{"formula": "monoclinic C₆H₁₈N₂O₆S₂Zn", "sg": "C2/c", "xc": "r2SCAN+rVV10", "magnitude of CQ(Zn) [MHz]": 7.89, "highest nuclear quadrupole resonance frequency of zinc [MHz]": 2.37, "principal EFG component Vzz at the S site [×10²¹ V/m²]": -21.0, "EFG asymmetry parameter η at the S site": 0.13, "magnitude of CQ(S) [MHz]": 35.3, "highest nuclear quadrupole resonance frequency of sulfur [MHz]": 17.7}
{"formula": "monoclinic Cs₆Br₂ClF₃", "sg": "C2/m", "xc": "r2SCAN+rVV10", "energy above the convex hull [meV atom⁻¹]": 56, "cohesion energy [eV/atom]": 3.45, "density [g/cm³]": 4.24}
{"formula": "Nb3Mn2Ru", "sg": "P4/mmm", "xc": "r²SCAN", "remark": "metallic, and in good metals electrons carry most of the heat", "ratio of bulk modulus to shear modulus": 2.52, "P-wave velocity VP [km s⁻¹]": 6.30, "shear-wave speed cs [km s⁻¹]": 3.21, "average speed of sound [km s⁻¹]": 3.60, "Debye temperature [K]": 437, "minimum lattice thermal conductivity [W m⁻¹ K⁻¹]": 1.2}
{"formula": "Sr2TiPt4Ge3", "sg": "P-4m2", "xc": "r²SCAN", "DOS at the Fermi level [per eV per atom]": 0.46}
{"formula": "orthorhombic AgPdSbO₄", "sg": "Imma", "xc": "r2SCAN shifted to the HSE06 gap", "refractive index along the a axis at 589 nm": 2.42, "refractive index along the b axis at 589 nm": 2.40, "RI at 589 nm (along c)": 2.36}
{"formula": "trigonal KRuAsO₆", "sg": "P312", "xc": "HSE06", "calculated band-gap energy [eV]": 1.60}
{"formula": "monoclinic TbCuSnS₃", "sg": "P2₁/m", "xc": "HSE06", "remark": "4f levels left out", "calculated minimum direct band gap [eV]": 2.22, "calculated band gap including spin-orbit coupling [eV]": 1.99, "calculated lowest direct bandgap including spin-orbit interaction [eV]": 2.20}
{"formula": "monoclinic TiS₃ (titanium trisulphide)", "sg": "P2₁/m", "xc": "r2SCAN+rVV10", "single-crystal elastic constant C11 [GPa]": 115, "single-crystal elastic constant C12 [GPa]": 22.0, "single-crystal elastic constant C13 [GPa]": 9.6, "single-crystal elastic constant C22 [GPa]": 176, "single-crystal elastic constant C23 [GPa]": 16.8, "single-crystal elastic constant C33 [GPa]": 57.3}
{"formula": "cubic MgZrPdAg", "sg": "F4̄3m", "xc": "r²SCAN", "L* (CIELAB colour)": 74, "CIE a*": -1, "b* (CIELAB color)": 7, "colour coordinate C* (CIELAB)": 7}
{"formula": "orthorhombic Nb₆WMo₅", "sg": "Immm", "xc": "r²SCAN", "volume-normalized absorption cross section of a small nanosphere in water (400–700 nm) [μm²/μm³]": 12, "volume-normalized absorption cross section of a small nanosphere in water (700–1350 nm) [μm²/μm³]": 3.8}
{"formula": "monoclinic Sr₂La₆Cu₃IrO₁₆", "sg": "C2/m", "xc": "r²SCAN", "single-crystal elastic constant C44 [GPa]": 47.6, "single-crystal elastic constant C55 [GPa]": 49.8, "single-crystal elastic constant C66 [GPa]": 27.4, "single-crystal elastic constant C15 [GPa]": -6.9, "single-crystal elastic constant C25 [GPa]": -13.3, "single-crystal elastic constant C35 [GPa]": -1.5}
{"formula": "orthorhombic Y₂RuPdAl₄", "sg": "Amm2", "xc": "r²SCAN", "single-crystal elastic constant C44 [GPa]": 23.1, "single-crystal elastic constant C55 [GPa]": 48.8, "single-crystal elastic constant C66 [GPa]": 84.3}
{"formula": "cubic K₂CePuO₆", "sg": "Fm3̄m", "xc": "r²SCAN", "me* (DOS) [m_e]": 22, "CB effective density of states at 300 K [cm^-3]": 2.5e+21, "energy of the next same-spin conduction band above the lowest conduction band [eV]": 0.00, "hole effective mass [m_e]": 4.2, "mh* (DOS) [m_e]": 3.9, "hole effective density of states (Nv) at 300 K [cm^-3]": 2e+20}
{"formula": "monoclinic Y₂MgCu₂", "sg": "C2/c", "xc": "r²SCAN", "average volume per atom [A^3/atom]": 21.5, "experiment": "Y2MgCu2 (P4/mbm): volume = 21.76 Å³/atom (diffraction)"}
{"formula": "Sc3NbPd12", "sg": "P4/mmm", "xc": "r²SCAN", "L* (CIELAB colour)": 80, "CIE a*": 1, "b* (CIELAB color)": -5, "colour coordinate C* (CIELAB)": 5}
{"formula": "rhombohedral Rb₂ScGaBr₆", "sg": "R3̄", "xc": "r2SCAN+rVV10", "Rb 4p orbital occupancy per atom": 6.0, "VBM-referenced center of mass of the occupied Rb 4p partial DOS [eV]": -10.22, "Sc 3d orbital occupancy per atom": 1.6, "Ga 4s orbital occupancy per atom": 1.9, "VBM-referenced center of mass of the occupied Ga 4s partial DOS [eV]": -2.87, "Ga 4p orbital occupancy per atom": 1.0}